Mg2AgInSe4 (magnesium silver indium selenide) (Cm, monoclinic), (010) slab, 6.4 Å film by HISS -> calculated E_g (direct) 2.200 eV
ordered PbSe0.4Te0.6(100) slab (Immm, orthorhombic), 4.4 Å film by HISS (remark: doubtful: the cells may differ in a second way, such as a distortion that only some of them made, so their differences needn't come from the stated change) -> calculated E_g (direct) 1.780 eV
Al3BP3As (Pmm2, orthorhombic) by r2SCAN -> calculated E_g (direct) 0.885 eV
Rb3RhH6 (rubidium rhodium hydride) (Fm-3m, cubic) by r2SCAN -> calculated E_g (direct) 3.416 eV
zinc blende CdSe(110) slab, 8.6 Å film by PBE0@PBE -> calculated E_g (direct) 2.841 eV; vs experiment: bulk CdSe (cubic, F-43m): band gap = 1.77 eV (0 K value)
pyrite-type SnN2(001) slab, 5.1 Å film by HSE06 -> calculated E_g (direct) 1.747 eV
rutile SnO2(101) slab (P4_2/mnm, tetragonal), 8.0 Å film by HSEsol -> calculated E_g (direct) 2.207 eV; vs experiment: SnO2 (P42/mnm): band gap = 3.6 eV (n-type)
HfZrO4 (I41/amd) by HSE12s -> calculated E_g (direct) 5.510 eV
CsRbPb2Bi2 intermetallic (Imm2, orthorhombic), (010) slab, 14.0 Å film by PBEsol -> calculated E_g (direct) 0.301 eV
BaSrW2O8 (barium strontium tungsten oxide) (I-4m2, tetragonal), (100) slab, 11.8 Å film by r2SCAN+rVV10 -> calculated E_g (direct) 5.086 eV
ordered Hf0.8Zr0.2Se2 (C2/m, monoclinic), isolated sheet, 2 layers by TM -> calculated E_g (direct) 1.076 eV
CsAuTe2Se(110) slab (C2/c, monoclinic), 11.6 Å film by HSE06 -> calculated E_g (direct) 1.139 eV
2H-YCuO2 by HISS -> calculated E_g (direct) 4.665 eV
kermesite (Sb2OS2), isolated sheet, 1 layer by HSE06+D3(BJ) -> calculated E_g (direct) 2.753 eV
ScBr2I (C2/m, monoclinic), isolated sheet, 1 layer by r2SCAN+D3(BJ) -> calculated E_g (direct) 2.987 eV
CaS2O6 (R3, rhombohedral), isolated sheet, 1 layer by HSE06+D3 -> calculated E_g (direct) 7.733 eV
AgAlO2 (silver aluminum oxide), slab cut parallel to the (100) plane, about 11 Å thick, with Cu for the outermost Ag by HSE12+SOC -> calculated E_g (direct) 2.228 eV
Al2O3 (aluminum oxide) (P2_1/c, monoclinic), (010) slab, 12.0 Å film by HSE06 -> calculated E_g (direct) 5.053 eV; vs experiment: bulk Al2O3 (sapphire, R-3c): band gap = 9.0 eV
GaAlAsSb(010) slab (Pmm2, orthorhombic), 18.8 Å film by HSE06 -> calculated E_g (direct) 1.481 eV
BaCrO4 (barium chromium oxide) (Cmcm, orthorhombic) by HSE06 -> calculated E_g (direct) 4.151 eV; vs experiment: BaCrO4 (Pnma): optical gap = 2.63 eV (at an unstated temperature)
Ba2HfO4 (I4/mmm), (001) surface, 6.7 Å film by HSE06@PBE (remark: doubtful: the cell, or its vacuum, may be too small for this result) -> calculated E_g (direct) 3.990 eV
SrTiN2 (strontium titanium nitride), slab cut parallel to the (100) plane, about 10 Å thick, with Ge for the outermost Ti by HSE06 -> calculated E_g (direct) 1.852 eV
ScInZnSe3 (Cmcm) by HSE06 -> calculated E_g (direct) 2.061 eV
In5GaP6 (indium gallium phosphide) (C2, monoclinic) by HSE06 -> calculated E_g (direct) 1.517 eV
Ag4TeO5 (I4/m, tetragonal) by HISS -> calculated E_g (direct) 1.556 eV
CaMg5Se6 (calcium magnesium selenide) (C2/m, monoclinic), (010) slab, 11.7 Å film by HISS+SOC -> calculated E_g (direct) 2.293 eV
RbMgIrCl6 (P312) by r2SCAN -> calculated E_g (direct) 2.655 eV
CaZnAsH(11-20) slab (R-3m, rhombohedral), 10.2 Å film by r2SCAN -> calculated E_g (direct) 1.407 eV
Rb2Cu2ZrS4 (rubidium copper zirconium sulfide) (C2/m, monoclinic), (010) slab, 3.8 Å film by HSE06 -> calculated E_g (direct) 3.048 eV
CoPSe (Pca2_1, orthorhombic) by r2SCAN+rVV10 -> calculated E_g (direct) 1.497 eV
LaZnPS (R-3m) by PBEsol (remark: doubtful: the gap is so narrow that the bands may be crossed or inverted) -> calculated E_g (direct) 0.087 eV
K4BeP2 (potassium beryllium phosphide) (R-3m, rhombohedral) by HSE06 -> calculated E_g (direct) 1.845 eV